r2SCAN predicts that Ti2Sn in P63/mmc (+3% biaxial strain in the (0001) plane) has a strain normal to the (0001) plane of -0.959 %.

PBEsol predicts that Cu<sub>2</sub>RuNb in P4/mmm, No. 123 (at the lattice parameters of NbRuIr<sub>2</sub>) has a density of states within about 0.2 eV of the Fermi level of 0.713 states/eV per atom, a mean Fermi velocity of 3.409 10⁵ m/s, a Drude plasma energy (mean over directions) of 4.439 eV, a Drude plasma energy (in the basal plane) of 4.950 eV, a Drude plasma energy (along c) of 3.179 eV and a resistivity times mean free path, ρλ (mean over directions) of 10.74 10⁻¹⁶ Ω m².

LDA gives α-quartz germania (-3% (0001) biaxial strain) a volume of 12.0 Å³ per atom. In experiments on unstrained GeO2 (P3221), the volume is 13.53 Å³/atom (diffraction).

HSE06 predicts that Al<sub>3</sub>GaN<sub>3</sub>As in Cm, No. 8 (2 GPa) has a volume of 13.1 Å³ per atom.

BEEF-vdW predicts that AlNiCu in P4mm has a density of states within about 0.2 eV of the Fermi level of 0.517 states/eV per atom.

r2SCAN gives Zn<sub>2</sub>HgCd<sub>3</sub>Te<sub>6</sub> in Cm, No. 8 (+3% biaxial (100) strain at constant perpendicular cell length) an energy relative to the unstrained cell of 15.83 meV/atom and a mean in-plane stress, positive in tension of 2.404 GPa.

HISS gives Hf5Co in P4/mmm a density of states within about 0.2 eV of the Fermi level of 0.760 states/eV per atom, a shear modulus (Hill average) of 56.16 GPa, a Young's modulus (Hill average) of 146.2 GPa, an elastic constant C11 of 190.7 GPa, an elastic constant C12 of 90.26 GPa and an elastic constant C13 of 97.74 GPa.

r2SCAN predicts that NaTlI2 in R3m has a hole mass (harmonic mean over directions) of 0.777 m_e.

PBEsol predicts that CoFe<sub>2</sub>Ge in F-43m, No. 216 has an elastic Debye temperature of 462.4 K.

PBEsol predicts that AlNiMo in P-6m2, No. 187 (remark: doubtful) has a net moment of 0.08 μB per atom.

r2SCAN gives KAlSeS in C2 (remark: doubtful) a hole mass (harmonic mean over directions) of 2.512 m_e.

r2SCAN gives zinc oxide in I4/m, No. 87 a lowest optical phonon at the zone centre (negative if imaginary) of 71.17 cm⁻¹, a mean electronic relative permittivity of 3.697 and a long-wavelength refractive index (mean over directions) of 1.923. In experiments on ZnO (P63mc), the refractive index is 2.01 (at 633 nm). In experiments on ZnO (wurtzite, P63mc), the electronic permittivity is 3.75.

SOGGA predicts that VPbO<sub>2</sub>H in P4/mmm, No. 123 (remark: not the ground state; doubtful) has a shear modulus (Hill average) of 64.39 GPa, a Young's modulus (Hill average) of 165.2 GPa, an elastic constant C11 of 267.3 GPa, an elastic constant C12 of 105.2 GPa, an elastic constant C13 of 76.50 GPa and an elastic constant C33 of 148.9 GPa.

PET-OMat-S (machine-learned potential) gives IrRuMnNb in F-43m, No. 216 (-0.5% (111) biaxial strain) an energy relative to the unstrained cell of 1.045 meV/atom and a mean in-plane stress, positive in tension of -2.227 GPa.

r2SCAN gives ZnCu<sub>2</sub>SiS<sub>2</sub>Te<sub>2</sub> in C2, No. 5 an energy of formation of -0.42 eV per atom.

PBEsol predicts that Cd2SSe in R3m (-3% biaxial strain in the (0001) plane) has a theoretical smallest direct gap of 0.470 eV.